PBEsol+D3(BJ) predicts that ZnO [F-43m] (+2% biaxial strain in the (111) plane, other dimensions held) (remark: without LO-TO splitting) has a highest zone-center phonon of 394 cm-1. Experiment gives ZnO (P63mc) a highest zone-centre phonon of 552 cm⁻¹ (the silent B1 mode, at 10 K, by inelastic neutron scattering, on a single crystal).
PET-OMat-S (machine-learned potential) gives Ga3SbSeTe5 [Cm] (remark: without LO-TO splitting) a highest zone-center phonon of 207 cm-1.
PET-MAD-S 1.6 (machine-learned potential) predicts that TiZnBr6 [R-3] (remark: without LO-TO splitting) has a highest zone-center phonon of 232 cm-1.
SevenNet-l3i5 (machine-learned potential) gives InScSi2O7 [C2] (remark: without LO-TO splitting) a highest zone-center phonon of 1102 cm-1.
MEAM (force field) predicts that FeMn [P4/mmm] (+1.6% strain applied along the [001] axis) (remark: without LO-TO splitting) has a highest zone-center phonon of 209 cm-1.
DFT (PBE) gives InAl2N3 [Immm] (remark: doubtful; without LO-TO splitting) a highest zone-center phonon of 646 cm-1.
DFT (PBEsol) gives Li2GaAlO4 [C2/m] (remark: without LO-TO splitting) a highest zone-center phonon of 633 cm-1.
optB88-vdW gives InBNP [P3m1] (remark: without LO-TO splitting) a highest zone-center phonon of 765 cm-1.
PET-OMat-S (machine-learned potential) predicts that Bi6Cd4ICl [C2] (remark: without LO-TO splitting) has a highest zone-center phonon of 171 cm-1.
DFT (PBEsol) predicts that W2NbTa [Pmmm] (remark: without LO-TO splitting) has a highest zone-center phonon of 258 cm-1.
GFN1-xTB (tight binding) predicts that SiGe [Fm-3m] (remark: without LO-TO splitting) has a highest zone-center phonon of 167 cm-1. Experimentally, Si0.5Ge0.5 (diamond-type random alloy, Fd-3m) has a highest zone-centre phonon of 490 cm⁻¹ (film, 300 K, Raman scattering).
PET-MAD-S 1.6 (machine-learned potential) predicts that AlGaCo2 [P4/mmm] (remark: without LO-TO splitting) has a highest zone-center phonon of 386 cm-1.
PBEsol+U predicts that cubic perovskite potassium nickel trifluoride (+0.75% equibiaxial strain in (001)) (remark: not the ground state; without LO-TO splitting) has a highest zone-center phonon of 479 cm-1. In experiments on unstrained KNiF3 (cubic perovskite, Pm-3m), the highest zone-centre phonon is 446 cm⁻¹ (infrared-active stretching mode, infrared spectroscopy).
MACE-MPA-0 (machine-learned potential) predicts that KBiCrO3 [Imm2] (remark: doubtful: it relaxed to a cell whose proportions differ from the given one's by over 8%; without LO-TO splitting) has a highest zone-center phonon of 518 cm-1.
PET-OMat-S (machine-learned potential) gives Pb4SSeTe2 [P2/m] (remark: without LO-TO splitting) a highest zone-center phonon of 144 cm-1.
optB88-vdW gives niobium phosphide [I4_1md] (remark: without LO-TO splitting) a highest zone-center phonon of 382 cm-1. Experiment gives NbP (I41md) a highest zone-centre phonon of 391 cm⁻¹ (single crystal, Raman at room temperature).
PET-MAD-S 1.6 (machine-learned potential) gives Y4AlN5 [R-3m] (remark: without LO-TO splitting) a highest zone-center phonon of 617 cm-1.
DFT (PBE) predicts that Al2RhRu [P4/mmm] (+2% strain applied along the [110] axis) (remark: without LO-TO splitting) has a highest zone-center phonon of 370 cm-1.
SevenNet-l3i5 (machine-learned potential) gives LiAg2 [P2/m] (+1.5% uniaxial strain along [010], other dimensions held) (remark: without LO-TO splitting) a highest zone-center phonon of 342 cm-1.
AM05 predicts that CaH2 [Fm-3m] (remark: without LO-TO splitting) has a highest zone-center phonon of 922 cm-1.
DFT (PBEsol) gives GaInTe2 [I4/mcm] (uniaxial ε_[001] = +2.4%, ε⊥ = 0) (remark: without LO-TO splitting) a highest zone-center phonon of 214 cm-1.
DFT (PBEsol) predicts that LiC [Immm] (+1.5% equibiaxial strain in (001)) (remark: without LO-TO splitting) has a highest zone-center phonon of 1878 cm-1. In the lab, unstrained LiC (Immm) shows a highest zone-centre phonon of 1872 cm⁻¹ (powder, Raman at room temperature).
PET-OMat-S (machine-learned potential) predicts that CdCu [Pm-3m] (+1% equibiaxial strain in (001)) (remark: without LO-TO splitting) has a highest zone-center phonon of 155 cm-1.
r2SCAN meta-GGA predicts that Ag4Br3Cl [Pm-3m] (remark: without LO-TO splitting) has a highest zone-center phonon of 142 cm-1.